ScInSi2O7 (C2), +2.25% shear strain between [010] and [001] by DFT (PBEsol) → hole mass (harmonic mean over directions) 2.198 m_e, energy relative to the unstrained cell 1.579 meV/atom, shear stress 1.893 GPa
MgGeN2 (magnesium germanium nitride) (P21/c, no. 14), -1% biaxial strain parallel to (010) by RPBE → calculated smallest direct gap 2.189 eV; vs observed: MgGeN2 (Pna21): band gap = 4.28 eV (film, optical transmittance)
BaCu2S2 (I4/mmm), +1% uniaxial strain along [100] by PBE+D3 → energy relative to the unstrained cell 0.687 meV/atom, uniaxial stress, positive in tension 1.154 GPa
InAuS3 (C2/c, no. 15) by PET-OMAD-S (machine-learned potential) → energy of formation -0.25 eV/atom
Fe2Co2Pd3Ni (P2/m, no. 10) by r2SCAN meta-GGA → density of states within about 0.2 eV of the Fermi level 0.656 states/eV per atom, spin polarisation near the Fermi level -60.57 %, largest spin moment on one atom 3.214 μB
AgCuAs2Te2 (Pmn21, no. 31) by PET-OMat-S (machine-learned potential) → lowest optical phonon at the zone centre (negative if imaginary) 19.64 cm⁻¹
ZnSnN2 (R3m), +2% biaxial strain in the (0001) plane by r2SCAN meta-GGA → volume 14.0 Å³/atom
SnMoSe4 (P2/m, no. 10) by r2SCAN meta-GGA (remark: doubtful: it includes the strain energy of another functional's geometry) → energy of formation -0.36 eV/atom
B2 PtAl (Pm-3m) by PET-OMAD-S (machine-learned potential) → elastic constant C11 167.7 GPa, elastic constant C12 193.5 GPa, elastic constant C44 82.84 GPa
K4GeCS6 (P-62m, no. 189) by PET-MAD-S 1.6 (machine-learned potential) → volume 28.1 Å³/atom
Cd5Se2Te3 (I-4m2, no. 119), pressure: 1 GPa by DFT (PBE) → volume 32.8 Å³/atom
ZrPd2NiGe4 (Pm, no. 6) by RPBE (remark: doubtful: it includes the strain energy of another functional's geometry) → energy of formation -0.30 eV/atom
CoPt4Ni3Si8 (Pm, no. 6), +2.4% strain along [001], no Poisson relaxation by WC → density of states within about 0.4 eV of the Fermi level 0.297 states/eV per atom
MnFeCo (I4mm, no. 107), uniaxial [100] strain of -1% by DFT (PBEsol) (remark: doubtful) → spin polarisation near the Fermi level 45.67 %
half-Heusler ZrNiSn (F-43m) by MACE-MPA-0+D3(BJ) (machine-learned potential) → bulk modulus 151 GPa
GeSSe, sheet by DFT (PBEsol) (remark: doubtful) → electron affinity 5.55 eV